| Crystal | Space group | System | Method | Result | observed |
|---|---|---|---|---|---|
| Y3InAlN5 | R3m | on the lattice of Sc3InAlN5 | r2SCAN | electron effective mass 0.39 m₀ | - |
| 4BS (Pb5SO8) | - | +2% isotropic strain within the (001) plane | r2SCAN | volume per atom 18.4 A^3/atom | unstrained Pb5SO8 (P21/c): volume = 17.52 Å³/atom (diffraction) |
| Mn3Co2Ni7 | No. 47 | - | MEAM (force field) | volume per atom 11.3 A^3/atom | - |
| AlB2-type chromium diboride | - | - | WC | magnetization M 0.34 μ_B/atom | - |